Computed values

When RbSb2O3Br [R3m] is calculated with hybrid DFT (HSE06), the theoretical minimum direct band gap is 4.50 eV.
We ran hybrid DFT (HSE06) on wurtz-stannite Ag2CdGeS4 and found that its theoretical minimum direct band gap is 1.76 eV. As measured, Ag2CdGeS4 (Pna21) has a band gap of 2.32 eV (UV/vis/NIR diffuse reflectance).